Calculated properties

Formula & Space group & Case & Method & Remark & Result & experiment \\
\hline
Ti$_{2}$SnO$_{6}$ & C2 & - & GGA-PBEsol & doubtful: it includes the strain energy of another functional's geometry & energy of formation -2.44 eV/atom & - \\
MoW$_{3}$Si$_{8}$ & P2/m & neutral tungsten vacancy defect (VW) (site 2 of 2), 24-atom cell, from the pure elements & DFT-LDA & doubtful: it includes the strain energy of another functional's geometry & defect formation energy 3.46 eV & - \\
RuIn & Pm-3m & indium-site scandium (ScIn), 1 in 16 & GGA-PBEsol & - & lattice constant a 3.182 Å; mean distance from the doped site to its 8 nearest neighbours 2.785 Å; change in volume per atom -0.052 % & - \\
BiP$_{2}$V$_{3}$C$_{6}$ & - & sheet & optB88-vdW & doubtful & electron affinity 5.80 eV & - \\
MoTa(010) & Cmmm & 7.0 Å film & GGA-PBE & - & surface energy 2.63 J/m2 & - \\
Al$_{2}$In$_{2}$BAs$_{5}$(010) & Cm & 4.0 Å film & PET-MAD-S 1.6+D3(BJ) (machine-learned potential) & - & surface energy 0.64 J/m2 & - \\
ZrCaSb$_{2}$(11-20) & R-3m & 4.2 Å film & GGA-PBE & - & ionization energy 4.57 eV & - \\
SnHfS$_{4}$ & C2/m & sheet, 1 layer & PBE+D3(BJ) & - & cleavage energy 0.34 J/m2 & - \\
AlGaScN$_{3}$ & P3m1 & nitrogen-site sulfur (SN) (site 1 of 6), 5.56% S & GGA-PBE & doubtful: the moment doesn't fit the electron count, so bands are partly filled on this k-mesh & net spin moment of the cell 0.750 μB; largest spin moment on one atom 0.152 μB & - \\
In$_{3}$Ni$_{2}$ & P-3m1 & neutral indium vacancy defect (VIn) (6-fold site), 30-atom cell, Ni-rich & GGA-PBEsol & doubtful & defect formation energy 1.68 eV & - \\
In$_{3}$SrNaP$_{4}$ & P-43m & - & PBE0@PBE & - & calculated widest gap near the Fermi level 1.369 eV; calculated gap between filled and empty levels 1.369 eV & - \\
AgCu$_{3}$Ni$_{2}$ & Amm2 & - & MACE-MPA-0 (machine-learned potential) & - & bulk modulus 138 GPa & - \\
rutile (titanium dioxide) & - & (100) surface, 9.2 Å film & r2SCAN meta-GGA & doubtful: it includes the strain energy of another functional's geometry & surface energy 0.96 J/m2 & TiO2 (rutile, P42/mnm): mean surface energy = 2.2 J/m² (anhydrous surface) \\
ZnO (zinc oxide) & - & (10-10) film, about 14 Å thick, with Ni for the outermost Zn & GGA-PBE & - & electron affinity 5.37 eV & - \\
ScGe$_{2}$SbSe$_{5}$ & P3m1 & sheet, 2 layers & HSEsol & doubtful: the step to a band edge, which was taken from another method's bands, may not hold here & calculated band gap 0.00 eV & - \\
rock-salt indium monoselenide(110) & Fm-3m & 4.2 Å film & DFT-LDA & - & work function 5.24 eV & InSe (R3m): work function = 4.5 eV ((001) face, XPS secondary-electron cutoff) \\